- Zn$_{2}$C (space group Pnnm): AM05 DOS near E$_{F}$ (about ±0.2 eV) 0.099 states/eV per atom
- SnGe (space group P6$_{3}$mc): LDA+SOC (remark: doubtful: it includes the strain energy of another functional's geometry) enthalpy of formation 0.04 eV per atom
- Au$_{3}$TaS$_{2}$Te$_{2}$ (space group Cmm2): PBEsol (remark: doubtful: it includes the strain energy of another functional's geometry) enthalpy of formation -0.29 eV per atom
- ZnAl$_{2}$S$_{4}$, isolated sheet: PBE lattice parameter a 3.684 angstrom, mean nearest-neighbour distance 2.281 angstrom, vertical height h between the lowest and highest atoms 9.197 angstrom
- SiGe (space group Pmma), +2.4% biaxial strain in the (100) plane: WC (remark: without LO-TO splitting) highest phonon wavenumber at q = 0 (without LO–TO splitting) 471 1/cm [experiment: Si0.5Ge0.5 (diamond-type random alloy, Fd-3m): highest zone-centre phonon 490 cm⁻¹ (film, 300 K, Raman scattering)]
- Fe2CoAu (space group P4/mmm), -4.5% biaxial strain in the (110) plane: PBE lattice parameter a 3.064 angstrom, density 12.15 g/cm^3, mean nearest-neighbour distance 2.406 angstrom, shortest Au–X distance (X in the first shell) 2.575 angstrom, longest Au–X distance (X = first-shell neighbor) 3.064 angstrom, strain component in the direction normal to (110) 3.198 %
- PbTe (space group P6$_{3}$/mmc): PBE average volume per atom 35.8 Å^3/atom [experiment: PbTe (Fm-3m): volume 33.61 Å³/atom (298 K, diffraction)]
- In$_{4}$AlAs$_{5}$ (space group R3m): PBE enthalpy of formation -0.27 eV per atom
- TiMoN2 (space group P-6), -1% uniaxial strain along [11-20]: PBE (remark: doubtful) DOS near E$_{F}$ (about ±0.4 eV) 0.237 states/eV per atom
- baddeleyite-type TiO$_{2}$, +4.5% shear, axes [001] and [010]: PBE calculated lowest direct band-gap energy E$_{dir}$ 2.428 eV [experiment: unstrained TiO2 (anatase, I41/amd): smallest direct gap 3.98 eV (experiment quoted from earlier work)]
- Cs2VPbI6 (space group Fm-3m): LAK max. atomic spin moment m$_{s}$ 2.636 μB
- LiCuS (space group F$\bar{4}$3m): PBEsol (remark: doubtful) average electronic part of the relative permittivity 7.480